First-principles data

- Ni2KSe2(100) surface (space group I4/mmm, tetragonal), 7.8 Å film: DFT-PBEsol density of electronic states g(E) within roughly 0.2 eV on either side of the Fermi level 1.039 states/eV per atom
- ZrNCl (space group R-3m), sheet, 1 layer: PBE+D3(BJ) orientationally averaged effective hole mass (harmonic average) 2.625 m0
- Hf2Zr4C3N3 (space group C2/m), (100) surface, 9.8 Å film: DFT-PBE WF 3.19 eV
- TaSSe (space group P3m1, trigonal): DFT (LDA) (remark: doubtful) density of electronic states g(E) within roughly 0.4 eV on either side of the Fermi level 0.651 states/eV per atom
- SnGe2Te3(010) surface (space group Cm, monoclinic), 6.5 Å film: DFT-PBE surface formation energy 0.29 J/m2
- NbTaC2(11-20) surface (space group P-6m2, hexagonal), 5.5 Å film: DFT-PBEsol (remark: doubtful: the k-mesh, or the interpolation on it, may be too coarse) WF 4.12 eV
- Hf4CN(100) surface (space group Cmmm, orthorhombic), 7.5 Å film: DFT-PBEsol WF 3.68 eV
- Ti2ZrHfS8 (space group P3m1, trigonal), H(i) (q = 0), 36-atom cell, from the pure elements: PBE+D3(BJ) formation enthalpy 0.04 eV
- Sb4Se3S3 (space group P2/m, monoclinic), 2D sheet, 2 layers: r²SCAN+rVV10 ionization energy 5.68 eV
- hexagonal zinc sulphide, under -1% of biaxial strain in the (0001) plane: HSE06@PBE theoretical max. energy gap near EF 3.246 eV, theoretical HOMO-LUMO gap 3.246 eV; vs observed: unstrained ZnS (2H, P63mc): band gap 3.91 eV (2 K, gap at Gamma)
- Ge2Sc2Se5 (space group P-3m1, trigonal), 2D sheet, 1 layer: r²SCAN+rVV10 E_form -1.09 eV per atom
- copper(II) sulfate (space group Cmcm, orthorhombic): DFT-PBEsol volumetric mass density 4.033 g/cm^3, average nearest-neighbor distance 1.561 angstrom, unit-cell parameter a 5.215 angstrom, unit-cell parameter b 7.786 angstrom, lattice parameter c 6.475 angstrom, mean S–neighbor distance (4 nearest neighbors) 1.488 angstrom; vs observed: CuSO4 (chalcocyanite, Pnma): density 3.902 g/cm³ (synthetic, from X-ray cell)
- AlIn3P4 (space group Amm2, orthorhombic): DFT-PBE E_form -0.32 eV per atom
- VTiC2 (space group R-3m, rhombohedral): SevenNet-l3i5 (machine-learned potential) volume per atom 9.6 Å^3/atom
- Co2FeSe4(001) surface (space group C2/m, monoclinic), 10.7 Å film: DFT-PBE average nearest-neighbor distance 2.270 angstrom, z_max − z_min of the slab's atomic positions 9.723 angstrom, smallest interatomic separation 2.203 angstrom
- GeSi2O6 (space group C2, monoclinic), Al(Si), 1 in 8: DFT-PBE substitutional energy 2.34 eV
- alpha-tin monosulfide (space group Pnma, orthorhombic), In(Sn), 6.25% In: rev-vdW-DF2 (remark: doubtful) net spin magnetic moment per cell 0.097 μ_B, largest on-site spin moment 0.023 μ_B
- ZrMg(11-20) surface (space group R-3m, rhombohedral), 6.1 Å film: DFT-r2SCAN WF 3.38 eV
- HfTiSi4 (space group Amm2): SevenNet-l3i5 (machine-learned potential) (remark: without LO-TO splitting) maximum zone-center phonon frequency (no LO-TO splitting) 397 1/cm
- BaHfCCl (space group R3m), neutral Cl-on-C antisite, 28-atom cell, from the pure elements: DFT-PBE formation enthalpy 0.08 eV
- Si2CGe (space group R3m, rhombohedral): MACE-MPA-0 (machine-learned potential) E_form 0.26 eV per atom
- Hf2SSe2Te (space group Pm, monoclinic), 2D sheet, 2 layers: PBE+D3(BJ) (remark: doubtful) density of electronic states g(E) within roughly 0.2 eV on either side of the Fermi level 0.100 states/eV per atom
- cuprite copper(I) oxide, V(Cu) (q = 0), 24-atom cell, Cu-rich: DFT-r2SCAN (remark: doubtful: it includes the strain energy of another functional's geometry) formation enthalpy 0.55 eV
- LiP5 (space group Pna21, orthorhombic): DFT-PBE volume per atom 19.5 Å^3/atom; vs observed: volume 18.74 Å³/atom (diffraction)
- HgCd2S2Te (space group P3m1, trigonal): DFT-PBEsol incompressibility 53 GPa
- rutile tin dioxide(100) surface (space group P42/mnm, tetragonal), 7.2 Å film: rigid-ion Morse (force field) surface formation energy 2.19 J/m2
- magnesium silicide(110) surface (space group Fm-3m, cubic), 11.2 Å film: DFT-PBEsol (remark: doubtful: it includes the strain energy of another functional's geometry) surface formation energy 0.90 J/m2
- Sn2GeSi3N8 (space group Pm, monoclinic), Ge(Si) (q = 0) (site 3 of 3), 28-atom cell: DFT-PBEsol average outward relaxation of the first-neighbor shell around the defect 0.077 angstrom, displacement d_max of the most displaced host atom 0.108 angstrom
- Ge2PBr, Si(P) in a sheet, under +2% of biaxial strain in its plane, 1 in 8: DFT-PBE theoretical max. energy gap near EF 0.992 eV, theoretical HOMO-LUMO gap 0.000 eV
- Al2NiPt(110) surface (space group Pmmm, orthorhombic), 6.4 Å film: DFT-r2SCAN (remark: doubtful) density of electronic states g(E) within roughly 0.2 eV on either side of the Fermi level 0.484 states/eV per atom
- Ga4InSb5(11-20) surface (space group R3m, rhombohedral), 6.6 Å film: RPBE (remark: doubtful: it includes the strain energy of another functional's geometry) surface formation energy 0.34 J/m2
- Sb4Se3Te3 (space group C2/m, monoclinic): DFT-PBEsol E_form -0.18 eV per atom